DFT results

Compound	Symmetry	System	Theory	Remark	Result	expt.
K3NaMoWO8	P3m1	+1% uniaxial strain along [11-20], other dimensions held	DFT-PBEsol	doubtful: the cells may differ in a second way, such as a distortion that only some of them made, so their differences needn't come from the stated change	strain energy per atom 0.025 meV/atom; σ (uniaxial, tension positive) 0.363 GPa	-
WMo3	Immm	on the lattice of TiMo3	PET-MAD-S 1.6 (machine-learned potential)	-	frequency of the lowest Γ-point optical mode (negative values denote imaginary frequencies) 109.2 cm-1	-
LaCr2Si2C	P4/mmm	-	SevenNet-0 (machine-learned potential)	-	frequency of the lowest Γ-point optical mode (negative values denote imaginary frequencies) 100.1 cm-1	-
Nb2AsP	R3m	on the lattice of Hf2AsP	HSE12s	-	calculated energy gap 0.00 eV	-
Au2ZnSiS2Te2	C2	-	PBEsol+D3(BJ)	-	electron effective mass 0.25 mₑ	-
Rb2K2BeAs2	R-3m	-	DFT (LDA)	-	average volume per atom 33.6 Å^3/atom	-
SrCaAu2Ga2	P-3m1	+1.5% uniaxial strain along [1-100]	SevenNet-0 (machine-learned potential)	-	frequency of the lowest Γ-point optical mode (negative values denote imaginary frequencies) 42.80 cm-1	-
Ir2Zn3	R-3m	-	WC	-	calculated energy gap 0.00 eV	-
KAgNaIrH6	F-43m	-	DFT-HSE06	-	calculated energy gap 4.30 eV	-
Mo2RhC	P6_3/mmc	-	DFT-PBEsol	-	frequency of the lowest Γ-point optical mode (negative values denote imaginary frequencies) 62.16 cm-1; phonon contribution to the basal-plane electrical resistivity at 300 K 23.68 micro-ohm cm; phonon-limited resistivity along the c axis at 300 K 21.16 micro-ohm cm; total EPC strength λ 0.686; electron mean free path at 300 K 3.302 nm	-
Na2LiAs9	C2/m	-	PET-OMat-S (machine-learned potential)	-	average volume per atom 23.5 Å^3/atom	-
zeta′-Au5Sn	-	-	DFT-HSE06	-	average volume per atom 18.4 Å^3/atom	volume = 17.88 Å³/atom (diffraction)
BeMgCd2Te4	P-42m	+0.8% biaxial strain in the (001) plane	DFT-PBEsol	-	strain energy per atom 0.590 meV/atom; mean in-plane normal stress in the tension-positive convention 0.385 GPa	-
Cu2InAlS4	I-42m	-3% uniaxial strain along [001]	HISS	-	calculated energy gap 2.39 eV	-
MoNi3	Pmmm	-	PET-OMat-S (machine-learned potential)	-	formation energy -0.02 eV atom⁻¹	-
NaCaBi	F-43m	-	DFT-PBEsol	-	average volume per atom 34.2 Å^3/atom	-
AlInWO6	P312	+2% biaxial strain in the (10-10) plane, other dimensions held	r2SCAN+D3(BJ)	-	ε∞ (isotropic average) 5.341; n_avg (long-wavelength limit, mean over directions) 2.311	-
Fe5Pt	Cmmm	-	DFT-r2SCAN	-	DOS within ~0.2 eV of EF 0.401 states/eV per atom; spin polarization around the Fermi energy -35.44 %; maximum local spin moment 2.986 μ_B	-
ZnHfO3	R3c	-	r2SCAN+D3(BJ)-ATM	-	electron effective mass 0.41 mₑ	-
MgRh5	R32	-	DFT-HSE06	-	bulk modulus 228 GPa	-
FeCu2Ga4	I4/mmm	-3% biaxial strain in the (100) plane, other dimensions held	DFT-HSE06	-	frequency of the lowest Γ-point optical mode (negative values denote imaginary frequencies) 79.35 cm-1	-
Ga4Sb3As	P3m1	-	DFT-PBEsol	-	average volume per atom 27.0 Å^3/atom	-
Ti3W2Zn	Cmmm	-	DFT-PBEsol	-	bulk modulus 169 GPa	-
AlBP2	P3m1	at 2.5 GPa	DFT-r2SCAN	-	unit-cell edge length a 3.479 angstrom; cell length c 5.956 angstrom; theoretical density 2.652 g/cm³; mean nearest-neighbour (NN) spacing 2.075 angstrom; shortest Al–X distance (X in the first shell) 2.247 angstrom; longest Al–neighbour distance in the first coordination sphere 2.356 angstrom	-